Simulation summary

Task: estimate the DFT (PBEsol) result for SnGaF5 (Immm).
Answer: ΔEf -2.42 eV/atom

Task: estimate the WC result for LuNbO6Sr2 (C2/m).
Answer: calculated VBM–CBM gap 3.09 eV

Task: estimate the DFT (PBEsol) result for PbGe4O9 (C2) (+1.2% uniaxial strain along [100]).
Answer: volume per atom 12.8 Å^3/atom
In the lab, unstrained PbGe4O9 (C2) shows a volume of 12.59 Å³/atom (diffraction).

Task: estimate the DFT (PBEsol) result for ClI5K2Na4 (C2/m) (shear strain of +2.4% between the [010] and [001] directions).
Answer: mh* (harmonic average over directions) 0.898 m_e, E_strain 0.467 meV atom⁻¹ and shear stress component 0.185 GPa

Q: What does MACE-MPA-0 (machine-learned potential) give for Cu2Ga3Sc6Sn (I4mm)?
A: The second-order elastic constant C44 is 48.53 GPa, the Poisson's ratio (Hill) is 0.324, the polycrystalline longitudinal elastic wave velocity vl is 4.659 km/s, the vt (polycrystal) is 2.376 km/s and the elastic-constant Debye temperature TD is 297.1 K.

Q: What does DFT (PBEsol) give for Nb2Ru3IrCo2 (Pmm2) (at 5 GPa)?
A: The DOS within ~0.2 eV of EF is 0.948 states/eV per atom.

Q: What does DFT (PBEsol) give for β-Al2TiO5 (Cmcm)?
A: The mh* (harmonic average over directions) is 1.028 m_e, the Hill shear modulus is 99.19 GPa, the E_VRH is 254.2 GPa, the Poisson's ratio (Hill) is 0.282 and the polycrystalline longitudinal elastic wave velocity vl is 9.373 km/s.
As measured, it has a Young's modulus of 17 GPa (ceramic) and a Poisson's ratio of 0.2.

Q: What does DFT (PBEsol) give for Co5Pd2 (C2/m)?
A: The DOS within ~0.2 eV of EF is 0.965 states/eV per atom, the near-EF spin polarization is -73.03 % and the largest local magnetic moment (spin contribution) is 1.800 μ_B.

Task: estimate the LAK result for GeRu4Si (Pmn21).
Answer: DOS within ~0.4 eV of EF 0.763 states/eV per atom

Task: estimate the DFT-LDA result for MgS (P63mc).
Answer: volume per atom 22.4 Å^3/atom
In experiments on MgS (Fm-3m), the volume is 17.61 Å³/atom (diffraction).

Q: What does DFT (r2SCAN) give for BeMnS2 (I-42d) (remark: doubtful: two programs disagree under PBEsol)?
A: The electron band mass is 2.00 m_e.

Task: estimate the PET-OMat-S (machine-learned potential) result for AgCu5 (R32).
Answer: ΔEf 0.07 eV/atom